Benchmark for C12H20AuF6N4Sb (P-1)

Volume: calculated: r2SCAN+rVV10 9.52 Å³/atom | lab: 10.53 Å³/atom (200 K, diffraction)